Simulation summary

BaSrSnTe3 (barium strontium tin telluride) (C2/m, #12) by r2SCAN meta-GGA => longitudinal sound velocity v_l (polycrystalline) 3.198 km s⁻¹, v_t (polycrystal) 1.854 km s⁻¹, elastic Debye temperature θ_D 181.3 K
indium trichloride (InCl3) (C2/m, #12) by r2SCAN+D3(BJ) => formation energy from the elements -1.5 eV/atom; vs lab value: formation enthalpy = -128.4 kcal/mol, or -1.392 eV/atom (298 K)
Hg6S5Se (P31m) by Stillinger-Weber (force field) (remark: without LO-TO splitting) => highest phonon wavenumber at q = 0 (without LO–TO splitting) 347 1/cm
Zr3Ag (Pm-3n), on the lattice of Zr3Zn by r2SCAN meta-GGA => ρ(300 K) 62 micro-ohm cm
Sc6CoO12 (scandium cobalt oxide) (R-3, #148) by GGA-PBEsol => softest optical mode frequency at q = 0 (negative if unstable) 112.6 1/cm
Sn3SSe5 (R3, #146), +3.6% [1-100]/[11-20] shear strain by r2SCAN+rVV10 => total energy per atom referenced to zero strain 4.392 meV per atom, shearing stress (τ) 1.515 GPa
Ru2Rh intermetallic (P-6m2, #187) by r2SCAN meta-GGA => softest optical mode frequency at q = 0 (negative if unstable) 83.70 1/cm
ZrTiPbN2 (Cmcm) by optB88-vdW => density of states within about 0.2 eV of the Fermi energy 0.311 states/eV per atom
beryllia (BeO) (I4/m, #87) by GGA-PBEsol => volume per atom 8 Å³/atom; vs lab value: BeO (P63mc): volume = 6.90 Å³/atom (diffraction)
VIr2Zn intermetallic (P4/mmm, #123) by r2SCAN meta-GGA => formation energy from the elements -0.5 eV/atom
Ba2ZrNbO6 (barium zirconium niobium oxide) (Fm-3m, #225), under 6 GPa pressure by PBEsol+DMFT => largest paramagnetic-state d-shell local moment at long times 0.251 μB, highest instantaneous on-site magnetic moment of the d electrons 1.456 μB, effective mass enhancement 1.247
Pt2CuGa intermetallic (Cmmm, #65) by GGA-PBEsol => density of states within about 0.2 eV of the Fermi energy 0.306 states/eV per atom, average v_F 7.562 10⁵ m/s, polycrystalline shear modulus in the Voigt-Reuss-Hill approximation 71.60 GPa, polycrystalline Young's modulus (Hill) 193.6 GPa, polarization-averaged intraband plasma energy 6.081 eV, orientationally averaged ρλ figure of merit 10.71 10⁻¹⁶ Ω m²
YZr2Rh2Pt intermetallic (I4/mmm, #139) by PET-MAD-S 1.6 (machine-learned potential) (remark: doubtful: the cell and its end members may not have kept one structure) => enthalpy of mixing ΔH_mix from the P4/mmm end members YZr2Rh3 and YZr2Pt3 -7.728 meV per atom
Ba2SrNa (F-43m), on the lattice of Ba2SrCa by HISS+SOC => density of states within about 0.2 eV of the Fermi energy 1.220 states/eV per atom
LuZr2NbO8 (lutetium zirconium niobium oxide) (I-4, #82) by SevenNet-0+D3(BJ) (machine-learned potential) (remark: without LO-TO splitting) => highest phonon wavenumber at q = 0 (without LO–TO splitting) 752 1/cm
AlBP2 (R3m), at 4.5 GPa by N12-SX => calculated bandgap energy 1.2 eV
B1 potassium fluoride, under biaxial strain of -0.8% in the (111) plane by r2SCAN meta-GGA => volume per atom 19 Å³/atom; vs lab value: unstrained KF (Fm-3m): volume = 19.11 Å³/atom (diffraction)
ZrPd2Zn intermetallic (P63/mmc, #194) by GGA-PBEsol => ρ(300 K) 22 micro-ohm cm
SrGa2P2 (strontium gallium phosphide) (R-3m, #166) by r2SCAN+SOC => formation energy from the elements -0.8 eV/atom
Y2LuGaN (yttrium lutetium gallium nitride) (P4/mmm, #123), same cell size and shape as Y2ScGaN by GGA-PBEsol => calculated bandgap energy 0.0 eV
MgYRhCu intermetallic (F-43m, #216) by TM => volume per atom 18 Å³/atom
pseudobrookite-type aluminium titanate, [010] axis strained by +2.4%, remaining dimensions unchanged by GGA-PBEsol => calculated bandgap energy 3.0 eV
ordered Sn0.125Ge0.875 (Pmm2, #25) by PET-OMat-S (machine-learned potential) => formation energy from the elements 0.0 eV/atom
MgScGe2 (magnesium scandium germanide) (P4/mmm, #123) by GGA-PBEsol => softest optical mode frequency at q = 0 (negative if unstable) 117.2 1/cm